Ni₁₆GeP₅ [P-1], (30-1) surface plane, nonmagnetic calculation
functional: r2SCAN meta-GGA
electron work function: 4.86 eV

Al2VO5 [Cmcm]
functional: a search for hops corrected in HSE06 (with a learned potential, which alone relaxed some or all structures)
copper interstitial migration energy along the most favorable pathway (HSE06): 1.185 eV

PZT 75/25 [I4mm], Tl interstitial
functional: r2SCAN, against HSE06's band edges
distance of the deepest charge transition level from the closer band edge: 1.55 eV

La11Rh4Ga9 [Cmmm]
functional: r2SCAN meta-GGA
total magnetic moment per atom: 0.00 μB/atom

LaNi2AsO6 [P1], (-111) surface
functional: r2SCAN+U+rVV10
specific surface energy: 1.16 J/m2

Li2CdSn [Fm-3m]
functional: r2SCAN+rVV10
total magnetic moment per atom: 0.00 μB/atom

Zn₄Te₃Se [P-43m], Ag atom occupying a Zn lattice site
functional: the study of a defect in DD-RSH-CAM (in r2SCAN+rVV10's lattice)
acceptor charge transition level (CTL) of the defect above E_V in DD-RSH-CAM: 0.37 eV
distance of the deepest charge transition level from the closer band edge, calculated with DD-RSH-CAM: 0.37 eV

Sc₅Hf₅Si₆ [Amm2]
functional: r2SCAN meta-GGA
equilibrium crystal shape (ECS) elongation: 1.03
equilibrium crystal shape (ECS) flatness: 1.078
fraction of the Wulff shape covered by the predominant {hkl} family: 31 %
mean surface energy of the equilibrium morphology: 1.78 J/m2
formation energy of a 5 nm nanoparticle: -0.497 eV atom⁻¹
equilibrium morphology sphericity: 0.95

ytterbium(II) bromide [Pbca], (120) surface plane
functional: r2SCAN meta-GGA
remark: perhaps lowered by a distortion
specific surface energy: 0.38 J/m2

AgScP2Se6 [P-31c]
functional: r2SCAN+D4
shear modulus: 15 GPa
modulus of elasticity in tension: 37 GPa

MnIrSi [Pnma], (001) surface plane
functional: r2SCAN meta-GGA
specific surface energy: 2.04 J/m2

Na₂SnTeO₆ [P2₁/c]
functional: r2SCAN meta-GGA
cell volume per atom: 11.4 Å³/atom
experimental value: volume = 11.35 Å³/atom (diffraction)